First-principles data

- Sc₂Ga₃AlN₆ [Cmmm]: GGA-PBEsol volume 10.0 Å^3/atom
- D03 Fe₃Ga: r²SCAN largest local spin magnetic moment μ_spin 2.719 μB; vs observed: ordered moment = 1.7 μB (for Fe)
- Rh₂CuAl₈ [C2/m], Si_{Al} center (13-fold site), 1-in-24 replacement: optB88-vdW DOS within ~0.4 eV of E_F 0.271 states/eV per atom
- ordered Cd₀.₂₅Hg₀.₇₅S [Pm3̄m]: r²SCAN DOS within ~0.4 eV of E_F 0.301 states/eV per atom
- Ag₂BiSbSe₄ [Imma], (110) surface, 5.7 Å thick: HSE ionization energy 5.03 eV
- V3CrMn [C2/c], Cd substituting for Mn, 1 in 6: GGA-PBEsol ΔE_sub 2.83 eV
- SrAu2P [I-4m2]: HSE (remark: doubtful: it includes the strain energy of another functional's geometry) E_f -0.67 eV atom⁻¹
- Hf₆GaBi₂ [P6̄2m]: vdW-DF3-opt2 DOS within ~0.4 eV of E_F 0.414 states/eV per atom
- NaAgIn₂Te₄ [I4̄]: HSE calculated width of the largest electronic gap close to E_F 1.431 eV, calculated occupied-unoccupied gap 1.431 eV
- Pd₂AgTe₄ [Fd3̄m], Na_{Ag} center, 1-in-8 replacement: r²SCAN cell length a 11.50 angstrom, average distance from the dopant site to its 4 nearest neighbors 2.917 angstrom, relative variation of the volume per atom 0.966 %
- LaScZn4 [F-43m], neutral Zn vacancy, 24-atom cell: rev-vdW-DF2 DOS within ~0.4 eV of E_F 0.774 states/eV per atom
- In₂Se [C2/m], Cd_{In} center (next to 4 In and 2 Se), 1-in-16 replacement: vdW-DF-C09 DOS within ~0.4 eV of E_F 0.218 states/eV per atom
- YAgAl [P6̄2m]: r²SCAN volume 21.2 Å^3/atom
- HfZr2Cr2N5 [C2/m]: HSE DOS within ~0.2 eV of E_F 0.208 states/eV per atom, spin polarization around the Fermi energy -0.14 %, largest local spin magnetic moment μ_spin 2.779 μB
- B31 NiSi, (001) surface, 11.0 Å thick: MACE-MPA-0 (machine-learned potential) surface energy σ 1.89 J/m2
- ordered Hg₀.₅Zn₀.₅S [Pna2₁], P_{S} center (site 1 of 2), 1-in-16 replacement: optB88-vdW (remark: doubtful: it includes the strain energy of another functional's geometry) ΔE_sub 2.23 eV
- In₆P₅As [C2], (100) surface, 18.8 Å thick: HISS calculated lowest direct bandgap 1.835 eV
- ordered In₀.₄Ga₀.₆As₀.₄Sb₀.₆ [Cm], N_{As} center (next to 4 Ga), 1-in-6 replacement: r²SCAN cell length a 14.08 angstrom, unit-cell edge length b 4.270 angstrom, unit-cell edge length c 10.45 angstrom, average distance from the dopant site to its 4 nearest neighbors 2.069 angstrom, relative variation of the volume per atom -4.161 %
- Ba2NiF6 [P-3m1], (10-10) surface, 9.9 Å film: HSE surface energy σ 0.60 J/m2
- Sc₃PdGa₅ [P6̄2m], Pb_{Ga} center (12-fold site), dopant: Pb, 6.67%: r²SCAN+SOC DOS within ~0.4 eV of E_F 0.307 states/eV per atom
- Ti6CoSb2 [P-62m], neutral Sb vacancy, 27-atom cell, from the pure elements: MS1 (remark: doubtful: it includes the strain energy of another functional's geometry) energy of formation 4.02 eV
- Ta2MoPd [P4/mmm]: EAM (force field) (remark: without LO-TO splitting) top zone-centre optical mode 176 cm⁻¹
- ordered Cd₀.₅Zn₀.₅O [P2], Ga_{Cd} center (site 2 of 2), 1-in-6 replacement: LDA ΔE_sub -1.47 eV
- HoNiBi [F4̄3m]: PBEsol+U total magnetic moment per atom 1.18 μB per atom